{"compound": "Al4Co2Mn", "space_group": "R-3m, #166", "method": "r²SCAN", "remark": "not the ground state", "lattice constant a [Å]": 4.071, "lattice constant c [Å]": 19.38, "density [g/cm³]": 5.030, "mean distance to the nearest neighbour [Å]": 2.422}
{"compound": "wurtzite InP", "system": "+1.5% [1-100] uniaxial strain", "method": "r²SCAN", "lattice constant a [Å]": 4.210, "lattice constant c [Å]": 6.826, "density [g/cm³]": 4.670, "mean distance to the nearest neighbour [Å]": 2.559, "shortest distance from P to its first shell of neighbours [Å]": 2.559, "longest distance from P to its first shell of neighbours [Å]": 2.569, "experiment": "InP (P63mc): a = 4.142, c = 6.801 Å (nanostructure, X-ray diffraction); unstrained InP (zincblende, F-43m): density 4.8 g/cm³"}
{"compound": "ilmenite-type LiNbO3", "space_group": "R-3, #148", "method": "HSE", "lattice constant a [Å]": 5.198, "lattice constant c [Å]": 14.29, "density [g/cm³]": 4.404, "mean distance to the nearest neighbour [Å]": 1.931, "shortest distance from O to its first shell of neighbours [Å]": 1.875, "longest distance from O to its first shell of neighbours [Å]": 2.265, "experiment": "a = 5.212, c = 14.356 Å (diffraction); LiNbO3 (R3c): density 4.63 g/cm³ (single crystal)"}
{"compound": "AsInSeZn", "space_group": "R3m, #160", "method": "HSE", "lattice constant a [Å]": 4.201, "lattice constant c [Å]": 20.41, "density [g/cm³]": 5.334, "mean distance to the nearest neighbour [Å]": 2.508}
{"compound": "Ag2MgSc3", "space_group": "P4/mmm, #123", "method": "r²SCAN", "lattice constant a [Å]": 3.437, "lattice constant c [Å]": 10.70, "density [g/cm³]": 4.927, "mean distance to the nearest neighbour [Å]": 2.969}
{"compound": "Ca2AsCl", "space_group": "P4/mmm", "method": "r²SCAN", "lattice constant a [Å]": 4.226, "lattice constant c [Å]": 5.752, "density [g/cm³]": 3.079, "mean distance to the nearest neighbour [Å]": 2.876}
{"compound": "Ba2MnSe6Ti", "space_group": "P-3m1, #164", "method": "r²SCAN", "remark": "not the ground state", "lattice constant a [Å]": 7.050, "lattice constant c [Å]": 6.049, "density [g/cm³]": 5.429, "mean distance to the nearest neighbour [Å]": 2.705, "shortest distance from Ti to its first shell of neighbours [Å]": 2.552, "longest distance from Ti to its first shell of neighbours [Å]": 2.552}
{"compound": "HfSe2Te2Zr", "space_group": "P3m1, #156", "method": "r2SCAN+rVV10", "lattice constant a [Å]": 3.877, "lattice constant c [Å]": 13.01, "density [g/cm³]": 6.697, "mean distance to the nearest neighbour [Å]": 2.751}
{"compound": "chalcopyrite AgAlS2", "method": "r²SCAN", "lattice constant a [Å]": 5.730, "lattice constant c [Å]": 10.35, "density [g/cm³]": 3.891, "mean distance to the nearest neighbour [Å]": 2.336, "shortest distance from S to its first shell of neighbours [Å]": 2.259, "longest distance from S to its first shell of neighbours [Å]": 2.566, "experiment": "a = 5.707, c = 10.28 Å (chalcopyrite, 298 K), density 3.94 g/cm³ (chalcopyrite)"}
{"compound": "La3PSe2", "space_group": "C2/m", "method": "r²SCAN", "lattice constant a [Å]": 7.444, "lattice constant b [Å]": 12.99, "lattice constant c [Å]": 4.292, "density [g/cm³]": 5.930, "mean distance to the nearest neighbour [Å]": 3.001, "mean distance from Se to its 6 nearest neighbours [Å]": 3.079}
{"compound": "PdRhTi4", "space_group": "P4/mmm, #123", "system": "ε_biax = -3% in the (001) plane", "method": "r²SCAN", "lattice constant a [Å]": 2.972, "lattice constant c [Å]": 10.48, "density [g/cm³]": 7.191, "mean distance to the nearest neighbour [Å]": 2.708, "shortest distance from Pd to its first shell of neighbours [Å]": 2.754, "longest distance from Pd to its first shell of neighbours [Å]": 3.605}
{"compound": "gamma-BrCu", "system": "under an applied pressure of 1 GPa", "method": "HSE", "lattice constant a [Å]": 5.694, "density [g/cm³]": 5.162, "mean distance to the nearest neighbour [Å]": 2.465, "shortest distance from Br to its first shell of neighbours [Å]": 2.465, "longest distance from Br to its first shell of neighbours [Å]": 2.465, "change in volume [%]": -2.534, "experiment": "BrCu (zincblende, F-43m) at ambient pressure: density 5.17 g/cm³; BrCu (γ, F-43m) at ambient pressure: a = 5.69 Å (298 K)"}
{"compound": "AlInMgO4", "space_group": "Imma, #74", "method": "HSE", "lattice constant a [Å]": 5.914, "lattice constant b [Å]": 6.126, "lattice constant c [Å]": 8.571, "density [g/cm³]": 4.923, "mean distance to the nearest neighbour [Å]": 1.971}
{"compound": "HfS2Se2Te2Zr2", "space_group": "Cm, #8", "method": "r2SCAN+D3(BJ)", "lattice constant a [Å]": 14.92, "lattice constant b [Å]": 3.778, "lattice constant c [Å]": 8.976, "density [g/cm³]": 5.743, "mean distance to the nearest neighbour [Å]": 2.654, "β of the conventional cell [°]": 106.6}
{"compound": "tetragonal CdCu2GeSe4", "method": "r²SCAN", "lattice constant a [Å]": 5.774, "lattice constant c [Å]": 11.08, "density [g/cm³]": 5.646, "mean distance to the nearest neighbour [Å]": 2.440, "shortest distance from Se to its first shell of neighbours [Å]": 2.407, "longest distance from Se to its first shell of neighbours [Å]": 2.662, "experiment": "a = 5.748, c = 11.053 Å (α, stannite type), density 5.707 g/cm³ (stannite, 300 K, X-ray)"}
{"compound": "K5H4F", "space_group": "R-3m", "method": "HSE", "lattice constant a [Å]": 3.957, "lattice constant c [Å]": 48.54, "density [g/cm³]": 1.654, "mean distance to the nearest neighbour [Å]": 2.791, "shortest distance from K to its first shell of neighbours [Å]": 2.733, "longest distance from K to its first shell of neighbours [Å]": 2.818}
{"compound": "BaBi2Mn2", "space_group": "I4/mmm, #139", "system": "under an applied pressure of 2 GPa", "method": "r²SCAN", "lattice constant a [Å]": 4.442, "lattice constant c [Å]": 14.48, "density [g/cm³]": 7.729, "mean distance to the nearest neighbour [Å]": 2.981, "shortest distance from Mn to its first shell of neighbours [Å]": 2.808, "longest distance from Mn to its first shell of neighbours [Å]": 3.141, "experiment": "BaBi2Mn2 (ThCr2Si2-type tetragonal, I4/mmm) at ambient pressure: a = 4.49, c = 14.687 Å (300 K, powder XRD)"}
{"compound": "ordered CdSe0.4Te0.6", "space_group": "I-4m2, #119", "method": "r²SCAN", "lattice constant a [Å]": 4.532, "lattice constant c [Å]": 31.74, "density [g/cm³]": 5.619, "mean distance to the nearest neighbour [Å]": 2.742}
{"compound": "Ag2SiS3", "space_group": "Cc", "system": "-3% uniaxial strain along [010]", "method": "r²SCAN", "lattice constant a [Å]": 6.726, "lattice constant b [Å]": 11.97, "lattice constant c [Å]": 6.514, "density [g/cm³]": 4.465, "mean distance to the nearest neighbour [Å]": 2.239, "shortest distance from Ag to its first shell of neighbours [Å]": 2.494, "experiment": "unstrained Ag2SiS3 (monoclinic, P21/c): density 4.3988 g/cm³ (calculated from X-ray cell)"}
{"compound": "BaLaZn3In", "space_group": "P3m1", "method": "GGA-PBEsol", "lattice constant a [Å]": 4.757, "lattice constant c [Å]": 7.924, "density [g/cm³]": 6.278, "mean distance to the nearest neighbour [Å]": 2.943}
{"compound": "Cu5Si", "space_group": "P-62m", "method": "r²SCAN", "lattice constant a [Å]": 4.396, "lattice constant c [Å]": 4.127, "density [g/cm³]": 8.314, "mean distance to the nearest neighbour [Å]": 2.511, "experiment": "Cu5Si (cubic, P4332): density 7.9 g/cm³"}
{"compound": "Cr2MnTa", "space_group": "F-43m, #216", "system": "ε_biax = -1.2% in the (111) plane", "method": "r²SCAN", "lattice constant a [Å]": 5.865, "density [g/cm³]": 11.19, "mean distance to the nearest neighbour [Å]": 2.523, "shortest distance from Cr to its first shell of neighbours [Å]": 2.520, "longest distance from Cr to its first shell of neighbours [Å]": 2.599, "strain normal to the (111) plane [%]": 1.338}
{"compound": "KO8", "space_group": "F222", "method": "GGA-PBEsol", "lattice constant a [Å]": 7.122, "lattice constant b [Å]": 7.200, "lattice constant c [Å]": 10.68, "density [g/cm³]": 2.027, "mean distance to the nearest neighbour [Å]": 1.396}
{"compound": "F3Na3O3W", "space_group": "R3, #146", "method": "r²SCAN", "lattice constant a [Å]": 5.591, "lattice constant c [Å]": 14.60, "density [g/cm³]": 4.510, "mean distance to the nearest neighbour [Å]": 2.026, "mean distance from Na to its 6 nearest neighbours [Å]": 2.346}
{"compound": "AsGa3P2", "space_group": "P3m1, #156", "system": "ε_biax = -2.25% in the (0001) plane", "method": "GGA-PBEsol", "lattice constant a [Å]": 3.808, "lattice constant c [Å]": 9.646, "density [g/cm³]": 4.743, "mean distance to the nearest neighbour [Å]": 2.347, "shortest distance from As to its first shell of neighbours [Å]": 2.381, "longest distance from As to its first shell of neighbours [Å]": 2.439}
{"compound": "ordered Ge0.2Si0.8", "space_group": "C2/m, #12", "method": "r²SCAN", "lattice constant a [Å]": 12.86, "lattice constant b [Å]": 3.879, "lattice constant c [Å]": 9.496, "density [g/cm³]": 2.981, "mean distance to the nearest neighbour [Å]": 2.362, "β of the conventional cell [°]": 119.5}
{"compound": "GePdS4", "space_group": "P2/m, #10", "method": "r2SCAN+rVV10", "lattice constant a [Å]": 5.964, "lattice constant b [Å]": 3.447, "lattice constant c [Å]": 6.062, "density [g/cm³]": 4.321, "mean distance to the nearest neighbour [Å]": 2.378, "β of the conventional cell [°]": 108.6}
{"compound": "Co3CuNbTa", "space_group": "R3m, #160", "system": "ε_biax = +1.5% in the (0001) plane", "method": "r²SCAN", "lattice constant a [Å]": 4.861, "lattice constant c [Å]": 11.31, "density [g/cm³]": 11.06, "mean distance to the nearest neighbour [Å]": 2.472, "shortest distance from Nb to its first shell of neighbours [Å]": 2.694, "longest distance from Nb to its first shell of neighbours [Å]": 2.942}
{"compound": "AlO4W", "space_group": "Cmmm, #65", "system": "ε_biax = -2% in the (001) plane", "method": "r²SCAN", "lattice constant a [Å]": 6.206, "lattice constant b [Å]": 6.503, "lattice constant c [Å]": 2.869, "density [g/cm³]": 7.882, "mean distance to the nearest neighbour [Å]": 1.867, "shortest distance from Al to its first shell of neighbours [Å]": 1.855, "experiment": "unstrained AlO4W (C2/m): density 7.69 g/cm³ (single crystal)"}
{"compound": "PtS2SnTe2", "space_group": "P3m1, #156", "method": "r2SCAN+D3(BJ)", "lattice constant a [Å]": 3.834, "lattice constant c [Å]": 11.91, "density [g/cm³]": 6.933, "mean distance to the nearest neighbour [Å]": 2.641, "shortest distance from Te to its first shell of neighbours [Å]": 2.657, "longest distance from Te to its first shell of neighbours [Å]": 2.663}
{"compound": "GaGeNaO4", "space_group": "I-4, #82", "method": "r²SCAN", "lattice constant a [Å]": 5.097, "lattice constant c [Å]": 7.690, "density [g/cm³]": 3.813, "mean distance to the nearest neighbour [Å]": 1.856}
{"compound": "ClOSc", "space_group": "Pmmn, #59", "method": "r2SCAN+D3(BJ)", "lattice constant a [Å]": 3.459, "lattice constant b [Å]": 3.941, "lattice constant c [Å]": 8.099, "density [g/cm³]": 2.900, "mean distance to the nearest neighbour [Å]": 2.213, "mean distance from Sc to its 4 nearest neighbours [Å]": 2.102, "experiment": "a = 3.466 Å (single crystal, 295 K, single-crystal X-ray diffraction, on the paper's own axes)"}